Calculated properties

Within SCAN, B2 lead selenide (at 4 GPa) is found to have a Fermi velocity averaged over the Fermi surface of 5.426 10⁵ m/s. Cu2Ga2Sn intermetallic in P-3m1 was studied in r2SCAN, where its incompressibility equals 80 GPa. Nb4TaC5 in I4/m was studied in LDA (remark: doubtful: it includes the strain energy of another functional's geometry), where its ΔHf equals -0.6 eV/atom. Within HSE06, MnPd4Cu3Ni intermetallic in Fmm2 is found to have a calculated energy gap of 0.0 eV. Within HSE06, MgMoN2 (magnesium molybdenum nitride) in P6_3mc is found to have a calculated energy gap of 1.0 eV. Within LDA, 1T-palladium diselenide in P-3m1 (+1.2% uniaxial strain along [0001]) is found to have a mean atomic volume of 19 Å³/atom. Measurements on unstrained PdSe2 (Pbca) find a volume of 21.20 Å³/atom (diffraction). Within HSE12, C4H16B5NO11 in P1 (-0.75% biaxial strain in the (001) plane) is found to have an electron band mass of 0.72 m_0. Hg5Cu3 in P4/mmm was studied in GAM (remark: doubtful: it relaxed to a cell whose proportions differ from the given one's by over 8%), where its D(E) averaged from about 0.2 eV below to about 0.2 eV above EF equals 0.351 states/eV per atom.